Computed values

| crystal | symmetry | case | functional | remark | result | experiment |
|---|---|---|---|---|---|---|
| ordered Hg3P0.5As0.5 | #187 | at 2 GPa | PBE+D3(BJ) | - | a 5.952 Å; unit cell dimension c 5.597 Å; mass density 12.66 g/cc; nearest-neighbor distance averaged over all atoms 2.956 Å; minimum distance from As to its nearest neighbors 2.976 Å; longest As bond length in the first coordination shell 3.278 Å | - |
| cubic indium(III) nitride | - | -3% biaxial strain in the (001) plane, other dimensions held | GFN1-xTB (tight binding) | without LO-TO splitting | top zone-centre optical mode 457 cm-1 | InN (F-43m): highest zone-centre phonon = 457 cm⁻¹ (film, Raman scattering) |
| Mo2WNb | #6 | +2% biaxial strain in the (001) plane | DFT (PBEsol) | - | N(E) within ~0.2 eV of EF 0.438 states/eV per atom; total energy per atom referenced to zero strain 15.16 meV per atom; mean in-plane normal stress in the tension-positive convention 7.806 GPa | - |
| ordered Sn0.5Ge0.5O2 | #65 | +0.75% uniaxial strain along [010] | DFT (r2SCAN) | - | volume 10.8 Å3/atom | - |
| strontium lanthanum gallate (SrLaGaO4) | #107 | +0.75% biaxial strain in the (110) plane | vdW-DF-cx | - | average electron effective mass 0.76 m_0 | - |
| Ca2PbO4 | Pbam | - | DFT (r2SCAN) | - | volume 13.9 Å3/atom | volume = 13.73 Å³/atom (diffraction) |
| TiHfPb2O6 | #25 | - | DFT (PBE) | - | formation energy from the elements -2.46 eV atom⁻¹ | - |
| AlGa3In2As6 | #156 | -0.5% biaxial strain in the (0001) plane | CHGNet 0.3.0 (machine-learned potential) | - | volume 25.6 Å3/atom | - |
| Sn2Ge2SeTe3 | #6 | +0.5% biaxial strain in the (001) plane | r2SCAN+rVV10 | - | volume 29.4 Å3/atom | - |
| VW2Si6 | Fmmm | - | optB86b-vdW | - | calculated band-gap energy 0.00 eV | - |
| elemental selenium (Se) | #152 | - | DFT (PBE) | doubtful: it relaxed to a cell whose proportions differ from the given one's by over 8% | K0 9 GPa | bulk modulus = 8.3 GPa (298 K) |
| ZrSSe | - | sheet, on the lattice of SnSSe | DFT (PBE) | doubtful | electron affinity 5.05 eV | - |